Formula	Symmetry	Case	Theory	Result	observed
manganese(II) oxide	Cmc2$_1$	-3% isotropic strain within the (001) plane	HSE06 hybrid DFT	cell parameter a 3.305 Å; unit-cell edge length b 5.554 Å; lattice parameter c 5.581 Å; ρ 4.599 g/cm^3; avg. NN distance r$_{NN}$ 2.027 Å; shortest Mn–neighbor distance in the first coordination shell 2.027 Å	unstrained MnO (Fm-3m): density 5.37 g/cm³ (296 K)
Ba$_2$MgS$_2$BrCl	I4mm	-	SevenNet-0 (machine-learned potential)	shear modulus (VRH average) 10.77 GPa; Hill Young's modulus E$_H$ 29.18 GPa; highest Γ-point phonon frequency of the simulation cell 291.9 cm^-1; mixing energy relative to Ba$_2$MgS$_2$Br$_2$ and Ba$_2$MgS$_2$Cl$_2$ in the I4/mmm structure -0.935 meV/atom; Hill-averaged Poisson ratio 0.354; polycrystalline longitudinal elastic wave velocity v$_l$ 3.546 km s⁻¹	-
molybdenum(VI) oxide	P6$_3$	(10$\bar{1}$0) plane strained biaxially by +2.4%, remaining dimensions unchanged	HSE06+BSE	binding energy of the lowest Q = 0 exciton 0.694 eV; E$_X$ (lowest bright state) 3.330 eV; n at 589 nm including e–h interaction 2.543	unstrained MoO3 (Pnma): refractive index 2.3
FeZr$_2$	I4/mcm	-	PET-OMat-S (machine-learned potential)	formation energy from the elements -0.1 eV/atom	-
zirconium monosulfide	P4/nmm	-	r2SCAN meta-GGA	cell parameter a 3.600 Å; lattice parameter c 5.554 Å; ρ 5.687 g/cm^3; avg. NN distance r$_{NN}$ 2.622 Å; shortest S–neighbor distance in the first coordination shell 2.622 Å; d$_{max}$ from S to its first coordination shell 2.865 Å	a = 3.55, c = 6.31 Å (diffraction)
K$_2$C$_4$N$_4$IBr	C2/m	-	DFT (PBEsol)	mean bond length at the I site for 2-fold coordination 2.258 Å; mean bond length at the Br site for 2-fold coordination 2.099 Å	-
Mg2SnSiAs4	I-4	-	HSE06 hybrid DFT	average electron effective mass 0.13 m0	-
Y3InO	Pm-3m	-	r2SCAN meta-GGA	formation energy from the elements -1.6 eV/atom	-
La2Rh4Zn5In	Cmmm	-	SG4	calculated band gap 0.0 eV	-
Al$_2$C	P6$_3$/mmc	-	HISS	calculated band gap 0.6 eV	-
K$_2$HfH$_6$	P$\bar{6}$2m	-	rSCAN	hole effective mass (harmonic mean over directions) 2.476 m0	-
orthorhombic zinc silicon nitride	Pna2$_1$	-1% isotropic strain within the (001) plane	r2SCAN meta-GGA	cell parameter a 5.182 Å; unit-cell edge length b 6.191 Å; lattice parameter c 5.045 Å; ρ 4.985 g/cm^3; avg. NN distance r$_{NN}$ 1.803 Å; shortest Zn–neighbor distance in the first coordination shell 2.015 Å	ZnSiN2 (Pna21): a = 5.246, b = 6.28, c = 5.022 Å (powder XRD, on the paper's own axes)